DFT results

formula, space group, system, method, remark, result, experiment
NaLi₂As, P6₃/mmc, -, r2SCAN, -, theoretical density 2.28 g/cc; E_coh per atom 2.40 eV/atom, -
CsCl-type YTl (210) surface, -, -, PBE, -, WF 3.47 eV, -
Σ5(210) boundary in aluminum decorated with magnesium and nickel, -, -, PBE, -, grain boundary formation energy 0.046 J m⁻²; solute segregation energy ΔE_seg -0.539 eV per solute; grain boundary excess length 1.15 angstrom, -
TiCoGa4Ge, P4/mmm, -, PBE, -, magnetic moment per atom 0.00 μB/atom, -
rock salt ThGe (100) surface, -, -, r2SCAN+rVV10, -, WF 3.97 eV, -
Sr3Rh4Pb4, I4/mmm, (001) surface, PBE, -, surface energy 0.29 J m⁻², -
Sr₃H₂(BH₄)₂F₂, Cc, -, r2SCAN, -, heat of formation -1.14 eV/atom, -
TmPdIn, P6̄2m, Hᵢ, r2SCAN, 4f moments left out, binding energy of a single interstitial H atom 0.38 eV; volume change on inserting one H atom 3.9 Å³; net spin moment change of the simulation cell after inserting one hydrogen atom 0.00 μ_B, -
Sm₂Bi₄O₉, P2, -, HSE06, -, atomic volume 17.5 Å³/atom, -
LaZn2, Imma, (011) surface, the study of adsorption in BEEF-vdW (on RPBE's structures), -, σ_BEEF-vdW(ΔE_ads(N)) 0.32 eV, -
Mg₂BiI, I4̄2d, -, HSE06, -, calculated bandgap energy 1.55 eV, -
Cd-doped GaP (5×10¹⁶ cm⁻³) under +0.39% strain, -, -, effective-mass theory with HSE06 parameters and dopant level, the next with an even envelope, energy gap to the next level 22.2 meV, -
L12 LuGa₃ (111) surface, -, -, PBE, -, WF 4.09 eV, -
PbGe₃Se₄, Pm, -, rev-vdW-DF2, -, heat of formation -0.30 eV/atom, -
calculated (HF)₂(HBr)(NH₂F) structure, -, -, counterpoise-corrected MP2/CBS with CCSD(T) correction for pairs, -, nonadditive fraction of the interaction energy 31.8 %; lowest monomer removal energy 35.5 kJ/mol, -
"Si: silicon with 2 B and 1 Pt added, and 1 Si removed, in charge state −2, structure b0d39d", -, -, PBEsol, -, energy referenced to the starting point 0.01 eV, -
W₃ReGeAs₅, Cm, -, r2SCAN, -, heat of formation -0.10 eV/atom, -
Mg2Rh4Ge2H, C2/m, no spin, r2SCAN, -, heat of formation -0.49 eV/atom, -
CaThIr, Cmcm, -, r2SCAN+rVV10, -, heat of formation -0.62 eV/atom, -
Ti₂NbMoCu₂, P4mm, -, r2SCAN, -, atomic volume 15.0 Å³/atom, -
Cs₂Pt₃S₄, Fmmm, -, r2SCAN+rVV10, -, heat of formation -0.88 eV/atom, -
ZnGa₂GeN₄, I4̄, -, HSE06, -, calculated bandgap energy 2.87 eV, "ZnGa2GeN4 (alloy, P63mc): band gap = 3.02 eV"
Na₃TlI₄, Cmcm, -, r2SCAN+rVV10, -, magnetic moment per atom 0.00 μB/atom, -
ThN₂H₂, Pa3̄, -, r2SCAN+rVV10, -, heat of formation -0.99 eV/atom, -